At the G0W0 with spin-orbit coupling level, InSeBr (space group R3m, No. 160) shows a computed band gap of 2.65 eV. At the r²SCAN level, Zr3HgC2Sb2 (space group R-3m) shows a computed band gap of 0.00 eV. At the r²SCAN level, HfThO4 (space group P2/c, No. 13) shows a computed band gap of 5.01 eV. According to HSE06, TiCoNaO4 (space group P-1, No. 2) has a computed band gap of 3.97 eV. At the HSE06 level, ordered K1.2Li0.8O (space group P2221, No. 17) shows a computed band gap of 2.63 eV. According to DD-r2SCANH with spin-orbit coupling, GaLuBaO4 (space group Pnma, No. 62) has a computed band gap of 6.10 eV. According to HSE06, V5TaBiGdO18 (space group P1, No. 1) has a computed band gap of 3.86 eV. At the HSE06 level, Cr3GaO6 (space group R3, No. 146) shows a computed band gap of 4.56 eV. At the DD-r2SCANH with spin-orbit coupling level, Zn2SiO4 phase II shows a computed band gap of 6.43 eV. Experimentally, Zn2SiO4 (willemite, R-3) has a band gap of 5.4 eV. According to HSE06, Ca3Li4Si2N6 (space group C2/c, No. 15) has a computed band gap of 3.98 eV. According to HSE06, SnAl2ZnP4 (space group I-4, No. 82) has a computed band gap of 2.04 eV. According to GW (G₀W₀@r2SCAN), SiC (space group Pnma, No. 62) has a computed band gap of 3.67 eV. Experimentally, SiC (3C) has a band gap of 2.3 eV (indirect; same value listed for 0 K and room temperature). At the G0W0 with spin-orbit coupling level, Se6S (space group C2, No. 5) shows a computed band gap of 2.21 eV. According to HSE06 with spin-orbit coupling, ordered InAs0.25P0.75 (space group Amm2, No. 38) has a computed band gap of 1.05 eV. At the HSE06 level, Al2MgS4 (space group P4122, No. 91) shows a computed band gap of 3.43 eV. Experiment gives Al2MgS4 (Pnma) an optical gap of 4.33 eV (at 13 K, by optical absorption, on a single crystal). According to HSE06, HfMgO3 (space group R-3, No. 148) has a computed band gap of 6.78 eV.